crystal; symmetry; case; theory; volume [Å³/atom]; experiment
zircon (ZrSiO4); -; [110] axis strained uniaxially by -4.5%; rigid-ion Morse (force field); 10.8; unstrained ZrSiO4 (I41/amd): volume 10.91 Å³/atom (diffraction)
Ge5C3; P-43m; -; PET-OMat-S (machine-learned potential); 14.7; -